Simulation summary

Task: estimate the PET-OMAD-S (machine-learned potential) result for ordered Hf0.5Zr0.5TiMoN3 (Pm) (-2% biaxial strain in the (001) plane).
Answer: volume 10.1 Å³ per atom

Q: What does PET-MAD-S 1.6 (machine-learned potential) give for ZnGeN2 (zinc germanium nitride) (R3m) (-1.6% biaxial strain in the (0001) plane)?
A: The E(ε) − E(0) is 7.216 meV atom⁻¹ and the average of the two in-plane principal stresses (tension taken as positive) is -6.442 GPa.

Q: What does DFT (PBEsol) give for NiCo2RuSi8 (Cmmm)?
A: The density of electronic states g(E) within roughly 0.4 eV on either side of the Fermi level is 0.329 states/eV per atom.

Q: What does GW (G₀W₀@PBE) give for RbLiSO (P3m1)?
A: The calculated lowest direct bandgap is 2.762 eV.

Task: estimate the DFT (PBE) result for LiAu (P6_3/mmc) (on the lattice of AuSn).
Answer: density of electronic states g(E) within roughly 0.2 eV on either side of the Fermi level 0.292 states/eV per atom and mean carrier speed at the Fermi energy 8.056 10⁵ m/s

Q: What does DFT (PBE) give for IrFeP (Amm2)?
A: The net magnetization is 0.69 μB/atom.

Q: What does DFT (PBEsol) give for α-germanium nitride (at 16 GPa)?
A: The ΔV/V is -7.911 %.

Q: What does r2SCAN meta-GGA give for Ga3N2P (P3m1) (-1.2% biaxial strain in the (0001) plane)?
A: The strain along the (0001) plane normal is 0.539 %.

Q: What does DFT (PBEsol) give for ordered Mg0.625Zn0.375S0.125Se0.875 (R3m)?
A: The directionally averaged hole effective mass (harmonic mean) is 0.406 m₀.

Q: What does PET-OMAD-S+D3(BJ) (machine-learned potential) give for wurtzite AlAs (P63mc)?
A: The volume is 22.2 Å³ per atom.
In experiments on AlAs (F-43m), the volume is 22.67 Å³/atom (diffraction).

Task: estimate the SevenNet-0 (machine-learned potential) result for FeSi-type cobalt monogermanide (at 5 GPa) (remark: without LO-TO splitting).
Answer: highest phonon wavenumber at q = 0 (without LO–TO splitting) 278 cm-1

Task: estimate the EAM (force field) result for B2 cobalt aluminide (remark: without LO-TO splitting).
Answer: highest phonon wavenumber at q = 0 (without LO–TO splitting) 373 cm-1

Q: What does DFT (PBE) give for H4MnO2BrCl (Cm) (+0.5% uniaxial strain along [010])?
A: The maximum first-shell bond length around oxygen is 0.996 Å.

Q: What does PBE+U give for V4Cu3CaO12 (C2/m)?
A: The lattice parameter along the a axis is 10.47 Å, the b lattice parameter is 7.396 Å, the lattice constant c is 7.383 Å and the interaxial angle β in the conventional cell is 134.8 °.

Task: estimate the MACE-MPA-0 (machine-learned potential) result for ordered Sn0.2Si0.8C (I-4m2).
Answer: wavenumber of the lowest-lying optical phonon at the Brillouin zone centre (negative if imaginary) 124.9 cm-1

Q: What does DFT (PBEsol) give for zinc-blende ZnTe?
A: The volume is 28.0 Å³ per atom.
As measured, it has a volume of 28.22 Å³/atom (diffraction).